Computed values

According to RPBE, orthorhombic SmNi4Si(001) (Cmmm) has a DFT (RPBE) adsorption energy for C* of 2.01 eV, a DFT (RPBE) adsorption energy for O* of -1.00 eV and a carbon adsorption energy minus oxygen adsorption energy calculated with the RPBE functional of 3.02 eV.
At the r2SCAN level, Li2AuSn (F-43m) shows a theoretical energy band gap of 0.00 eV.
At the r2SCAN level, triclinic Cs5GdO4 (P-1) shows an atomic volume of 28.0 Å³/atom.
Experimentally, Li3AlP2 (Cmce) has a band gap of 2.75 eV (orthorhombic, approximate value). According to HSE06, orthorhombic Li3AlP2 (Cmce) has a theoretical energy band gap of 2.18 eV.
According to r2SCAN+rVV10, cubic Ba2RuH6 (Fm-3m) has a formation energy per atom of -0.68 eV/atom.
According to r2SCAN, Ba3AgTaO6 (R-3c) has an atomic volume of 16.8 Å³/atom.
According to our DFT code (PBEsol), InP: InP with 1 P, 1 Si, 1 Zn and 1 H added, and 2 In removed, structure efe27c has an energy referenced to the starting point of -2.26 eV.
In experiments on NbO2F (alloy, Pm-3m), the band gap is 3.1 eV (diffuse reflectance). According to r2SCAN+rVV10, orthorhombic niobium dioxyfluoride (Amm2) has a theoretical energy band gap of 2.16 eV.
According to r2SCAN, orthorhombic Th2Os2Pb (Cmmm) has a formation energy with respect to competing phases of 56 meV atom⁻¹ and a DOS at the Fermi level of 0.87 per eV per atom.
According to VASP (PBEsol with hybrid band edges), GaSb, doped with 10^20.7 cm⁻³ Be, grown at 700 °C with anion share 0.95 has a log10 hole carrier concentration (cm-3) of 20.60, a log10 concentration at the solubility limit (at./cm³) of 20.11 and a chemical-potential supersaturation of 0.355 eV.
At the HSE06 level, threefold vacancy beside La in HfO2 at Δμ(O) = −4.5 eV shows a first-electron relaxation energy of 1.06 eV, a vertical excitation energy of the first trapped electron to the conduction band edge of 3.06 eV and an EB of 1.04 eV.
At the DFT code (r2SCAN) level, Mg-doped CuGaO2 (10^20.65 cm⁻³) grown at 1100 °C with an anion share of 0.65 and a Cu share of 1 (remark: a lower limit) shows a log10 concentration at the solubility limit (at./cm³) of 21.50.